Computed values

PBE predicts that a 2D slab of ordered In0.5Ga0.5Se (remark: doubtful) has an ionization potential of 5.82 eV.
PBEsol predicts that CoPd2Pt (space group P2/m) (on the lattice of CoPd2Ni) has a mean nearest-neighbor separation of 2.592 Å and a mean bond length between the Pt site and its 12 nearest neighbours of 2.621 Å.
PBE gives a 2D slab of VSnS2Se2 (-1.5% uniaxial strain in its plane, at right angles to a shortest lattice vector) a density of states within about 0.2 eV of the Fermi energy of 0.513 states/eV per atom, a spin polarisation near the Fermi level of 61.83 %, a largest atomic spin magnetic moment of 0.926 Bohr magnetons, a ΔE vs. the undeformed cell of 1.902 meV/atom and a σ2D (uniaxial, tensile positive) of -0.959 N/m.
PBE gives HfZr5N6 (space group C2/m) (+2% biaxial strain in the (100) plane, other dimensions held) a density of states within about 0.4 eV of the Fermi energy of 0.315 states/eV per atom.
LAK gives Pb4S2SeTe (space group Cmmm) (remark: doubtful: it includes the strain energy of another functional's geometry) a formation energy from the elements of -0.60 eV per atom.
PBE+D3 predicts that AuSbSSe (space group R3m) (at 2 GPa) (remark: doubtful) has a hole effective mass mh* harmonically averaged over directions of 0.554 m_e.
MACE-MPA-0 (machine-learned potential) predicts that ordered Cd0.2Zn0.8O (space group R3m) has a min. optical phonon freq. at Γ (imag. as negative) of 40.73 cm^-1.
revPBE predicts that BaSrTi2O6 (space group P4/mmm) (+2.4% biaxial strain in the (100) plane, other dimensions held) (remark: doubtful) has a hole effective mass mh* harmonically averaged over directions of 1.259 m_e.
PBEsol gives β-Sn3N4 (space group P63/m) (+1% biaxial strain in the (0001) plane) a ΔE vs. the undeformed cell of 2.243 meV/atom and a mean biaxial stress (tension positive) of 2.070 GPa.
PBEsol predicts that CuS (space group P63mc) has a bulk modulus of 94 GPa.
EAM (force field) gives Pd2Au (space group Cmcm) (at 2 GPa) an atomic volume of 15.3 A^3/atom.
Measurements on unstrained SiO2 (P41212) find a volume of 14.35 Å³/atom (diffraction). PET-MAD-S 1.6+D3(BJ) (machine-learned potential) predicts that alpha-cristobalite SiO2 (space group P41212) (-1.2% uniaxial strain along [100]) has an atomic volume of 13.5 A^3/atom.
rev-vdW-DF2 predicts that a 2D slab of TlI (+6% biaxial strain in its plane) has a min. optical phonon freq. at Γ (imag. as negative) of 19.46 cm^-1.
PET-MAD-S 1.6+D3(BJ) (machine-learned potential) gives ordered In0.5Ga0.5S (space group P63mc) a C44 of 11.18 GPa.
r2SCAN predicts that Pb2SnS2Se (space group Imm2) has a formation energy from the elements of -0.59 eV per atom.
PBEsol predicts that GeSi3C3Sn (space group P3m1) (+1.5% biaxial strain in the (10-10) plane) has an atomic volume of 14.2 A^3/atom.